Simulation summary

compound	space group	case	measured	functional	remark	result
Ti3N	P6322	-	-	BEEF-vdW	-	density of states within about 0.2 eV of the Fermi level 0.624 states/eV per atom
TiO2(B)	C2/m, monoclinic	-	a = 12.197, b = 3.754, c = 6.535 Å (on the paper's own axes), density = 3.73 g/cm³ (TiO2(B), monoclinic)	DFT-r2SCAN	-	lattice constant a 12.21 Å; lattice constant b 3.744 Å; lattice constant c 6.560 Å; density 3.699 g/cm³; mean distance to the nearest neighbour 1.856 Å; β of the conventional cell 107.0 °
ordered SbGaS2.5Se0.5	C2, monoclinic	-	-	DFT-r2SCAN	doubtful	mean electron mass 0.62 electron masses
NaFeS3	R-3	-2% biaxial strain in the (0001) plane	-	DFT-PBEsol	without LO-TO splitting	top optical phonon 456 cm⁻¹
NaGaO2	R-3m, rhombohedral	(0001) in-plane biaxial strain of +2%	unstrained NaGaO2 (Pna21): volume = 13.12 Å³/atom (diffraction)	DFT-HSE06	-	volume 10.6 Å³ per atom
D03 Fe3Ga	-	-	-	HISS	doubtful: the result may have an error that comes from the set-up or the analysis; without LO-TO splitting	top optical phonon 206 cm⁻¹
CuAl	P2/m, monoclinic	-	CuAl (C2/m): volume = 14.03 Å³/atom (diffraction)	DFT-PBEsol	-	volume 13.2 Å³ per atom
MgIr2Sn2	P-3m1	-	-	DFT-HSE06	-	elastic constant C33 310.8 GPa; elastic constant C44 55.64 GPa; Poisson's ratio (Hill average) 0.318; longitudinal speed of sound in a polycrystal 4.406 km/s; transverse speed of sound in a polycrystal 2.275 km/s; elastic Debye temperature 286.1 K